First-principles data

crystal  symmetry  functional  net magnetic moment [μB per atom]  measured
Ti4TcSi2B  Ima2  r2SCAN meta-GGA  0.00  -
3R-AgFeO2  -  r2SCAN meta-GGA  0.00  -
niobium nickel zinc antimonide NbNi2ZnSb2  I-42d, #122  r2SCAN meta-GGA  0.09  -
CsAuO  I4/mmm  r²SCAN+rVV10  0.00  -
Li2ZnSiO4  Pc, #7  DFT (PBE)  0.00  -
NaMoF4  P2/c  DFT (PBE)  0.00  -
strontium platinum silicide SrPtSi  P-6m2, #187  r2SCAN meta-GGA  0.00  -
La2NbSiN5  Cc, #9  r2SCAN meta-GGA  0.00  -
ScFe4Al8 intermetallic  I4/mmm, #139  DFT (PBE)  0.00  -
NaTlSeS2  Cmc21  r²SCAN+rVV10  0.00  -
quaternary Heusler MnCoRhSn  F-43m  r2SCAN meta-GGA  1.29  saturation moment per atom = 1.208 μB (5 K, SQUID magnetometry)
BeCrO4  I-4  r2SCAN meta-GGA  0.00  -
cesium copper silver hydride Cs2CuAgH4  C2, #5  r2SCAN meta-GGA  0.00  -
KMg(CO3)F  P-6c2  HSE06 hybrid DFT  0.00  -
potassium molybdenum chloride K3Mo2Cl9  P63/m, #176  r²SCAN+U+rVV10  0.00  -
lithium lanthanum antimonide LiLaSb  F-43m, #216  r2SCAN meta-GGA  0.00  -